| crystal | space group | system | method | remark | result | observed |
|---|---|---|---|---|---|---|
| WMnGa$_2$O$_8$ | No. 65 | neutral interstitial hydrogen, supercell size: 24 atoms, reference: pure elements | r2SCAN+rVV10 | doubtful: it includes the strain energy of another functional's geometry | E$_f$ -0.77 eV | - |
| TlSeO$_2$F | No. 11 | - | HSE06 | - | lattice constant a 4.619 Å; b lattice parameter 6.336 Å; c-axis length 7.645 Å; crystal density 5.159 g/cc; average nearest-neighbor distance 1.944 Å; conventional unit cell angle β 105.8 degrees | - |
| AlIn$_2$PSb$_2$ | No. 8 | magnesium replacing aluminum (next to 2 P and 2 Sb), 1 out of 6 | HSE06 | - | calculated largest energy gap near the Fermi level 0.755 eV; calculated occupied-unoccupied gap 0.000 eV | - |
| SnPbLa$_2$O$_6$ | No. 146 | - | MACE-MPA-0 (machine-learned potential) | - | elastic stiffness coefficient c$_{44}$ 37.04 GPa; VRH Poisson's ratio 0.354; speed of sound (longitudinal, polycrystalline) 4.554 km s⁻¹; polycrystalline transverse sound velocity 2.168 km s⁻¹; Debye temperature from elastic constants 284.0 K | - |
| Cu$_3$Ag$_2$ | No. 139 | - | PBEsol | without LO-TO splitting | maximum zone-center phonon frequency (no LO-TO splitting) 234 1/cm | - |
| Re$_7$U$_4$Si$_6$ | No. 229 | neutral silicon self-interstitial, supercell size: 34 atoms, reference: pure elements | r2SCAN | - | E$_f$ 3.34 eV | - |
| Zn$_2$CdMgTe$_4$ | No. 156 | - | r2SCAN+rVV10 | - | cell volume per atom 31.0 Å³/atom | - |
| CoTa$_5$ | No. 12 | (100) face, 9.6 Å thick film | r2SCAN | doubtful: the cells may be in different spin or electronic states, so their differences needn't come from the stated change | density of states within about 0.2 eV of the Fermi energy 0.836 states/eV per atom | - |
| WV$_6$Ge | No. 38 | neutral germanium-on-vanadium antisite defect (site 1 of 4), supercell size: 32 atoms, reference: pure elements | PBEsol | - | E$_f$ -1.02 eV | - |
| Cu2SiSe3 | Cmc21 | - | vdW-DF3-opt1 | - | electron effective mass m* 0.09 mₑ | - |
| TaWIr6 | P-6m2 | neutral H interstitial, 24-atom cell | r2SCAN | - | maximum host-atom displacement 0.077 Å | - |
| Gd2Pd2In | P4/mbm | (100) surface, 3.8 Å film | r2SCAN | - | net magnetization 2.96 μB per atom | - |
| CuBeS$_2$ | No. 115 | - | LAK | - | density of states within about 0.4 eV of the Fermi energy 0.489 states/eV per atom | - |
| Au$_2$Pd$_2$V | No. 139 | (110) face, 5.9 Å thick film | r2SCAN+SOC | - | density of states within about 0.2 eV of the Fermi energy 0.859 states/eV per atom | - |
| Au$_2$MgSrGe$_2$ | No. 164 | - | PET-MAD-S 1.6 (machine-learned potential) | - | cell volume per atom 21.2 Å³/atom | - |
| ZnHgSe$_2$ | No. 33 | (100) face, 14.3 Å thick film | HSE06 | - | calculated bandgap energy 1.52 eV | - |
| Co3IrAl2Ga2 | Pmmm | - | optB86b-vdW | - | density of states within about 0.4 eV of the Fermi energy 0.499 states/eV per atom; spin polarization near E$_F$ 3.64 %; highest spin magnetic moment among all atomic sites 0.144 Bohr magnetons | - |
| FrNa2P | Pmmn | - | HSE06 | - | calculated bandgap energy 0.62 eV | - |
| CuSc$_2$Y | No. 63 | (110) face, 4.2 Å thick film | r2SCAN+rVV10 | - | electron work function 3.09 eV | - |
| Lu2SiO5 | P21/c | - | HSEsol | - | calculated largest energy gap near the Fermi level 6.146 eV; calculated occupied-unoccupied gap 6.146 eV | Lu2SiO5 (C2/c): optical gap = 6.6 eV (8 K) |
| K2BC3N3 | Fdd2 | (010) surface, 13.3 Å film | r2SCAN+rVV10 | - | γ$_{surf}$ 0.30 J m-2 | - |
| SnCu$_2$SSe$_2$ | No. 8 | arsenic replacing sulfur, 1 out of 6 | PBEsol | - | lattice constant a 6.782 Å; b lattice parameter 11.80 Å; c-axis length 6.525 Å; average distance from the dopant site to its 2 nearest neighbors 2.320 Å; ΔV$_{atom}$/V$_{atom}$ 0.443 % | - |
| Pb3O4 | Pbam | Sc substituting for Pb (site 2 of 2), 1 in 12 | HSE06 | - | calculated largest energy gap near the Fermi level 1.423 eV; calculated occupied-unoccupied gap 0.000 eV | undoped Pb3O4 (red lead, P42/mbc): band gap = 2.25 eV |
| HfAgGe2 | P4/nmm | - | PBEsol | - | density of states within about 0.4 eV of the Fermi energy 0.372 states/eV per atom | - |
| AgTeF6 | Fm-3m | neutral Ag vacancy, 32-atom cell, from the pure elements | PBEsol | - | E$_f$ 0.57 eV | - |
| BiInTe$_2$ | No. 160 | (11-20) face, 13.1 Å thick film | r2SCAN | - | γ$_{surf}$ 0.26 J m-2 | - |
| Ta3W2Mo | P3m1 | (11-20) surface, 6.8 Å film | EAM (force field) | - | γ$_{surf}$ 2.23 J m-2 | - |
| Ru$_2$NaKO$_6$ | No. 15 | (001) face, 13.7 Å thick film | BEEF-vdW | not the ground state | E$_{vac}$ − E$_{VBM}$ 4.91 eV | - |
| PtSnZrS$_6$ | No. 8 | - | rVV10 | - | electron effective mass m* 0.98 mₑ | - |
| 6H-barium metatitanate | - | chromium replacing titanium (site 1 of 2), 1 out of 6 | N12-SX | doubtful | calculated largest energy gap near the Fermi level 1.978 eV | undoped BaTiO3 (tetragonal perovskite): band gap = 3.2 eV (approximate value) |
| Zr$_4$I$_8$Br$_3$Cl | No. 8 | - | r2SCAN+D3(BJ) | - | cell volume per atom 36.6 Å³/atom | - |
| Pt$_4$CaSi$_2$ | No. 136 | hafnium replacing calcium, 1 out of 4 | AM05 | doubtful: it includes the strain energy of another functional's geometry | ΔE$_{sub}$ 0.94 eV | - |